DFT results

compound	symmetry	case	functional	remark	result	observed
orthorhombic Nb₂OC	Imm2	-	SevenNet-0 (machine-learned potential)	without LO-TO splitting	highest zone-center phonon 596 cm-1	-
W2CoNi	P4/mmm	-	PBEsol	not the ground state	density 15.50 g/cm³; mean distance to the nearest neighbour 2.582 Å; lattice constant a 3.156 Å; lattice constant c 5.220 Å; mean distance from the W site to its 14 nearest neighbours 2.752 Å	-
monoclinic CsRbGe₂Br₆	Pm	-	PBEsol	-	lowest optical phonon at the zone centre (negative if imaginary) 13.59 cm⁻¹; mean electronic relative permittivity 3.624; long-wavelength refractive index (mean over directions) 1.904	-
zinc-blende TaC	-	+6.75% shear strain between [001] and [110]	PBE	-	lowest optical phonon at the zone centre (negative if imaginary) 614.7 cm⁻¹	-
rhombohedral Mg₆ZnO₇	R3̄m	+1.6% uniaxial strain along [0001]	PET-OMAD-S+D3(BJ) (machine-learned potential)	-	energy relative to the unstrained cell 2.419 meV/atom; uniaxial stress, positive in tension 5.348 GPa	-
tetragonal PtCu₂	I4/mmm	-	MACE-MPA-0 (machine-learned potential)	doubtful: it relaxed to a cell whose proportions differ from the given one's by over 8%	volume 13.4 Å³/atom	-
CdHgTe2	P3m1	-1% biaxial strain in the (0001) plane	Stillinger-Weber (force field)	-	lowest optical phonon at the zone centre (negative if imaginary) 45.38 cm⁻¹	-
BiSbSe₃	-	ultrathin sheet, -1.2% biaxial strain in its plane	HSE06	doubtful	ionization potential 6.09 eV	-
hexagonal SbVSe₄	P6̄m2	-	LDA	doubtful: it includes the strain energy of another functional's geometry	formation energy -0.24 eV/atom	-
trigonal SnReS₂Se₂	P3m1	-	PBE+D3(BJ)	-	density of states within about 0.2 eV of the Fermi level 0.474 states/eV per atom	-
rhombohedral Si₂CGe	R3m	-1% biaxial strain in the (0001) plane	PBE	doubtful	energy relative to the unstrained cell 1.320 meV/atom	-
rhombohedral Pb₂SSe	R3̄m	-	PBE	-	theoretical smallest direct gap 0.461 eV	PbS0.5Se0.5 (alloy, Fm-3m): band gap = 0.33 eV (300 K)
rhombohedral LiMnF₃	R3̄c	-	PBE	not the ground state	magnetic moment 1.00 μB/atom	-
cubic VB	Fm3̄m	-	LDA	-	volume 9.3 Å³/atom	VB (Cmcm): volume = 9.43 Å³/atom (diffraction)
InAuO	Cmme	at 1.5 GPa	PBE	-	volume 20.8 Å³/atom	-
trigonal CdAl₂HfO₆	P3̄m1	+3% biaxial strain in the (0001) plane	PBE	-	lattice constant a 3.507 Å; lattice constant c 11.15 Å; density 6.166 g/cm³; mean distance to the nearest neighbour 1.928 Å; shortest distance from Hf to its first shell of neighbours 2.163 Å; longest distance from Hf to its first shell of neighbours 2.274 Å	-
cubic MgMn₂Se₄	Fd3̄m	spins ferromagnetic	r2SCAN	-	magnetic moment 1.14 μB/atom	-
rhombohedral Sr₃Mn₂O₈	R3̄m	-	HSE03	-	theoretical band gap 2.90 eV	-
tetragonal Ba₂BiVO₆	I4/m	-	PBE	-	volume 15.3 Å³/atom	-
tetragonal AgCuAl₂Se₄	I4̄	-	PBE+D3(BJ)	-	theoretical smallest direct gap 0.977 eV	-
tetragonal CdCoO₂	P4̄m2	-1% uniaxial strain along [110]	PBE	-	largest spin moment on one atom 2.518 μB	-
monoclinic Ti₄CN₃	C2/m	+1% biaxial strain in the (010) plane	PBEsol	-	density of states within about 0.2 eV of the Fermi level 0.379 states/eV per atom	-
Si2GeSn	Pmm2	-	PBEsol	-	density of states within about 0.2 eV of the Fermi level 0.133 states/eV per atom	-
trigonal HgCd₃S₂Se₂	P3m1	-	Stillinger-Weber (force field)	-	volume 26.3 Å³/atom	-